DFT results

With r²SCAN, we obtain for tetragonal Sr$_{3}$WO$_{4}$F$_{4}$ [I-42m] a volume of 15.9 Å³ per atom.
Calculations on triclinic NaVMoO$_{6}$ [P-1] with r²SCAN yield an electronic permittivity of 3.90, a lowest optical vibration at Γ of 84 cm⁻¹, a highest vibration at Γ, with the longitudinal shift of 1025 cm⁻¹, a lowest polar vibration of 125 cm⁻¹ and a static birefringence of 1.70.
With GGA-PBEsol, we obtain for orthorhombic Y$_{2}$NiTe$_{6}$ [Amm2] (wavelength: 633, thickness: 10) a least plasma energy over polarisations of 0.70 eV, a reflectance at 633 nm of 53 %, a plasmonic quality −ε1/ε2 at 633 nm of 0.00, a lightness L* of 78, a redness a* of -1 and a yellowness b* of 6.
With r2SCAN, averaged at 300 K, we obtain for rhombohedral InGeTe$_{3}$ [R-3] a mean hole mass of 0.65 mₑ.
Calculations on cubic LaBi$_{3}$ [Pm-3m] with isotropic Eliashberg theory in PBEsol yield a superconducting temperature by isotropic Eliashberg theory of 2.6 K.
Calculations on tetragonal Cs$_{2}$TlPo$_{6}$ [I4/mmm] with r2SCAN+rVV10 yield a width of the hyperbolic range of photon energy of 2.78 eV, a chroma C* of 7, a lightness L* of 86, a redness a* of -2, a yellowness b* of 7 and a least plasma energy over polarisations of 0.32 eV.
With HSE, we obtain for tetragonal HgIn$_{2}$S$_{4}$ [I-4] a computed least direct gap of 2.12 eV and a density of 5.00 g/cm³. In experiments on HgIn2S4 (spinel, Fd-3m), the density is 5.815 g/cm³ (X-ray density). In experiments on HgIn2S4 (Fd-3m), the smallest direct gap is 1.75 eV (optical reflection).
Calculations on cubic Rb$_{2}$NiF$_{6}$ [Fm-3m] with PBEsol, harmonic yield a lowest optical phonon at Γ (negative if imaginary) by PBEsol of 79 cm⁻¹, a highest phonon at Γ without the LO shift by PBEsol of 632 cm⁻¹, a lowest phonon among the waves that double the cell (negative if imaginary) by PBEsol of 40 cm⁻¹, a most imaginary phonon (negative, or 0 if there is none) by PBEsol of 0 cm⁻¹, a top of the phonon spectrum by PBEsol of 657 cm⁻¹ and a mean phonon frequency by PBEsol of 259 cm⁻¹.
Calculations on orthorhombic Ta$_{7}$B$_{4}$C$_{4}$ [Immm] with r2SCAN+rVV10 yield a formation energy of -0.79 eV per atom.
With GGA-PBEsol, we obtain for hexagonal Sr$_{6}$PdCd$_{2}$ [P-62m] (wavelength: 633, thickness: 10) a chroma C* of 13, a share of sunlight that a flat surface absorbs of 35 %, a transmittance of daylight through a film 10 nm thick of 51 %, a width of the hyperbolic range of photon energy of 0.00 eV, a contrast of the reflectance between polarisations at 633 nm of 1 points and a mean absorption of a small sphere in water from 400 to 700 nm of 48.3 μm² per μm³.
Calculations on cubic perovskite RbHgF$_{3}$ with r2SCAN, of the electrons alone, at long wavelengths yield a refractive index of 1.661 and a birefringence of 0.000.
Calculations on ZrGa [I41/amd] with linear response in PBEsol yield an electron-phonon coupling λ of 0.25.
With r²SCAN, we obtain for tetragonal YbClF [P4/nmm] a volume of 17.2 Å³ per atom.
Calculations on rhombohedral Pb$_{2}$ZnWO$_{6}$ [R3m] with HSE yield a computed least direct gap of 4.17 eV.
With HSE, we obtain for ZnSeO3 [Pnma] a computed least direct gap of 5.36 eV, a density of 5.51 g/cm³ and an energy above competing phases of 71 meV/atom. In experiments on ZnSeO3 (orthorhombic), the density is 4.75 g/cm³ (calculated from X-ray cell).
Calculations on TlHS [Cmc21] with a calculation of effective masses (r2SCAN on HSE06+D3's structure, without spin-orbit coupling) yield a hole mass in the lightest direction of 0.24 mₑ, a hole mass in the heaviest direction of 1.31 mₑ, a holes' distance to the next band at their edge of 0.30 eV, an electrons' least distance to the next band, among the states near their edge of 0.00 eV and a holes' least distance to the next band, among the states near their edge of 0.06 eV.